DFT results

full-Heusler Co2GaMn / PET-OMat-S (machine-learned potential) / polycrystalline longitudinal sound velocity 6.179 km s⁻¹ / shear sound speed (polycrystalline) 3.406 km s⁻¹ / Debye temperature from elastic wave velocities 500.5 K [experimental value: Debye temperature = 360 K (L21 full Heusler, single crystal, calorimetric, specific heat)]
antifluorite Mg2Ge (Fm-3m) / MACE-MPA-0 (machine-learned potential) / polycrystalline longitudinal sound velocity 5.573 km s⁻¹ / shear sound speed (polycrystalline) 3.291 km s⁻¹ / Debye temperature from elastic wave velocities 389.2 K [experimental value: Debye temperature = 492 K (from elastic constants measured by sound velocities at 80-300 K)]
Au (Fm-3m) / PET-OMat-S (machine-learned potential) / polycrystalline longitudinal sound velocity 2.723 km s⁻¹ / shear sound speed (polycrystalline) 0.390 km s⁻¹ / Debye temperature from elastic wave velocities 50.68 K [experimental value: longitudinal speed of sound = 3.24 km/s (polycrystal, 295 K), transverse speed of sound = 1.19 km/s (polycrystal), Debye temperature = 165 K (low-temperature value)]
full-Heusler AlTaFe2 (Fm-3m) / SevenNet-l3i5 (machine-learned potential) / polycrystalline longitudinal sound velocity 5.885 km s⁻¹ / shear sound speed (polycrystalline) 2.669 km s⁻¹ / Debye temperature from elastic wave velocities 382.3 K